Simulation summary

- Sc$_{4}$SiGeS$_{2}$ (No. 119): r2SCAN calculated band gap 0.00 eV
- Pb$_{3}$ZnS$_{2}$Se$_{2}$ (No. 160), in the unit cell of Pb$_{3}$CdS$_{2}$Se$_{2}$: HISS calculated band gap 1.36 eV
- AgIr$_{7}$ (No. 123): HSE06 calculated band gap 0.00 eV
- Al$_{2}$B$_{3}$N$_{5}$ (No. 160), at a pressure of 5 GPa: evGW0@PBEsol calculated band gap 4.14 eV
- Cs$_{3}$AuIBr (No. 44): HSE06 calculated band gap 3.77 eV
- K2CaGe2S4 (C2/m): RS-DDH+SOC calculated band gap 1.59 eV
- InAl$_{5}$As$_{3}$P$_{3}$ (No. 156), (0001)-plane biaxial strain: -3%, cell clamped out of plane: r2SCAN calculated band gap 0.59 eV
- CdZn$_{2}$SeS$_{2}$ (No. 9): GW (G₀W₀@PBEsol) calculated band gap 2.22 eV
- bcc barium, (001)-plane biaxial strain: +3%, cell clamped out of plane: HSEsol calculated band gap 0.00 eV [measured: unstrained Ba (bcc, Im-3m): band gap 0 eV (a metal, no gap)]
- Sn$_{3}$S$_{4}$Se$_{2}$ (No. 12), uniaxial strain ∥ [010]: -3%: HSE12 calculated band gap 1.54 eV
- ordered Mg$_{0.5}$Zn$_{0.5}$S (No. 122), at a pressure of 3 GPa: LDA calculated band gap 2.71 eV
- half-Heusler TaIrGe, under biaxial strain of -2% in the (110) plane: PBEsol+SOC calculated band gap 0.66 eV [measured: unstrained TaIrGe (cubic half-Heusler (LiAlSi-type), F-43m): band gap 1.64 eV (ceramic, 300 K, UV-vis diffuse reflectance)]
- Li$_{2}$Tl$_{2}$STe$_{3}$ (No. 5): GW (G₀W₀@r2SCAN) calculated band gap 1.53 eV
- SrCuSeF (No. 129), uniaxial strain ∥ [110]: -2%: HSE06 calculated band gap 2.44 eV [measured: SrCuSeF (P4/nmm): optical gap 2.8 eV (at an unstated temperature, by optical transmission, on a film)]
- In$_{2}$B$_{3}$N$_{5}$ (No. 119), at a pressure of 2 GPa: HSE06 calculated band gap 1.80 eV
- FrLiZnPo2 (I-4m2): HSE06 calculated band gap 1.26 eV